First-principles data

1. Pr₃Ir₄Ge₁₃ (Pm3̄n): r2SCAN (remark: 4f levels left out) calculated VBM–CBM gap 0.00 eV
2. Ta3SeI4Br3 (P3m1): HSE06 calculated VBM–CBM gap 1.49 eV
3. Mg₃ScS₄ (Cmmm): HSE06 calculated VBM–CBM gap 0.00 eV
4. MgTa₂O₆ (magnesium tantalate) (P321): GW (G₀W₀@r2SCAN) calculated VBM–CBM gap 5.51 eV [measured: MgTa2O6 (P42/mnm): optical gap = 4.28 eV (at an unstated temperature, from the absorption edge in transmission, on a single crystal)]